Computed values

Formula; Space group; Case; Functional; Remark; Result; measured
MnPd2Pt2Zn3; Pmmm; -; DFT-r2SCAN; -; net magnetic moment 0.58 μB per atom; -
Ca3Au8Si3; P-1; Cu at the Au position (site 4 of 4), sublattice concentration 1/16; DFT-HSE06; doubtful: it includes the strain energy of another functional's geometry; substitution energy 0.17 eV; -
RhPd2In4; I4/mmm; neutral Rh-on-In antisite defect, 28-atom host supercell; DFT-r2SCAN; -; density of states within about 0.4 eV of the Fermi level 0.433 states/eV per atom; -
YIrSi; Pnma; (010) surface, 8.4 Å film; PET-OMat-S (machine-learned potential); -; surface energy 1.51 J/m²; -
Y4Sc3; I4/mmm; -; PET-OMAD-S (machine-learned potential); -; "shear modulus (Hill average) 22.52 GPa; Young's modulus (Hill average) 57.10 GPa; elastic constant C11 75.87 GPa; elastic constant C12 12.67 GPa; elastic constant C13 33.56 GPa; elastic constant C33 57.25 GPa"; -
(1 0 0)-oriented CaPtSiGe2 surface; I4mm; 13.1 Å thick layer; DFT-r2SCAN; -; work function 4.16 eV; -
Cd3Zn4Te7; P1; As substituting for Te (site 3 of 7), 1 in 14; PET-MAD-S 1.6+D3(BJ) (machine-learned potential); -; substitution energy 1.06 eV; -
RuSn5Pb3; P-62m; -; DFT-PBEsol; doubtful: the cell and its end members may not have kept one structure; energy of mixing from RuSn8 and RuPb8 in the P-62m structure -12.82 meV/atom; -
(1 0 0)-oriented NiBi4 surface; P4/nbm; 13.0 Å thick layer; DFT-PBEsol; -; work function 3.89 eV; -
Pt2Pd4GeSi2; P1; Ni substituting for Pt (3-fold site), 1 in 6; DFT-PBEsol; -; density of states within about 0.4 eV of the Fermi level 0.228 states/eV per atom; -
Ta4B3Sn; P63/mmc; neutral B vacancy defect (site 2 of 2), 48-atom cell, chemical potentials of the pure elements; DFT-HSE06; doubtful: it includes the strain energy of another functional's geometry; formation energy 2.55 eV; -
(10-10)-oriented Ti3Pd4In2 surface; P-3m1; 7.7 Å thick layer; LDA+SOC; -; net magnetic moment 0.10 μB per atom; -
Ti3Se2; I4/mmm; freestanding sheet, 1L; DFT-r2SCAN; -; density of states within about 0.2 eV of the Fermi level 0.412 states/eV per atom; -
ZnGaNO; Pmc21; neutral Zn-on-Ga antisite defect, 32-atom host supercell; DFT-PBEsol; doubtful: the moment doesn't fit the electron count, so bands are partly filled on this k-mesh; "net spin moment of the cell 0.524 μB; largest spin moment on one atom 0.072 μB"; -
TaW3Se8; P-6m2; Sb at the W position (site 2 of 2), sublattice concentration 1/9; rev-vdW-DF2; -; density of states within about 0.4 eV of the Fermi level 0.313 states/eV per atom; -
(0 1 0)-oriented Y3RhPd2In2Sn surface; Amm2; 6.6 Å thick layer; DFT-r2SCAN; -; work function 3.25 eV; -
(1 0 0)-oriented Ba2CaS3 surface; Immm; 8.6 Å thick layer; DFT-HSE06; -; calculated band gap 3.12 eV; -
Ca2MgAu3Al4; C222; -; r2SCAN+SOC; -; density of states within about 0.4 eV of the Fermi level 0.462 states/eV per atom; -
PtPd4Se8; R-3m; -; DFT (LDA); -; density of states within about 0.4 eV of the Fermi level 0.447 states/eV per atom; -
ferroelectric LiTaO3; R3c; P substituting for O, 1 in 24; r2SCAN+D3(BJ)-ATM; -; "calculated widest gap near the Fermi level 1.185 eV; calculated gap between filled and empty levels 1.185 eV"; undoped LiTaO3 (R3c): band gap = 4.8 eV (powder, UV-vis diffuse reflectance)
Zn4SSe3; Cm; (010) surface, 7.9 Å film; SevenNet-0 (machine-learned potential); -; surface energy 0.35 J/m²; -
Ta2Te3; -; Cl at the Te position (site 2 of 3) in a sheet, sublattice concentration 1/18; DFT-r2SCAN; -; work function 4.76 eV; -
Cs2OsCl6; Fm-3m; (111) surface, 11.7 Å film; DFT-PBEsol; -; work function 4.83 eV; -
Rb2PdCl4F2; C2/m; Co at the Pd position, sublattice concentration 1/4; DFT-HSE06; -; "calculated gap between filled and empty levels 0.925 eV; net spin moment of the cell 3 μB; largest spin moment on one atom 2.784 μB"; -
Ca2LaN2; R-3m; neutral Ca vacancy defect, 35-atom host supercell; r2SCAN+D3(BJ); -; "mean outward shift of the defect site's first shell of neighbours 0.305 Å; largest shift of a host atom 0.306 Å"; -
Cs2TaCl6; P-3m1; -; vdW-DF-C09; -; calculated band gap 0.00 eV; -
CaMnF6; C2/m; (010) surface, 8.6 Å film; PET-OMat-S (machine-learned potential); -; surface energy 0.59 J/m²; -
MnFe3Co3Pt; P4mm; -; DFT-PBEsol; not the ground state; "density of states within about 0.4 eV of the Fermi level 1.295 states/eV per atom; spin polarisation near the Fermi level -2.58 %; largest spin moment on one atom 2.931 μB"; -
(0 1 0)-oriented Ag2SnSe3 surface; Cmc21; 3.7 Å thick layer; DFT-r2SCAN; -; calculated smallest direct gap 1.134 eV; -
RuRh4; C2/m; neutral Rh vacancy, 30-atom cell, Rh-rich; DFT-HSE06; doubtful: it includes the strain energy of another functional's geometry; formation energy 2.25 eV; -
(1 0 1)-oriented Mg5Pd4Ni surface; P4/mmm; 11.8 Å thick layer; BEEF-vdW; -; calculated band gap 0.00 eV; -
Mn2TiSe4; Cm; -; PBEsol+DMFT; -; calculated band gap 0.26 eV; -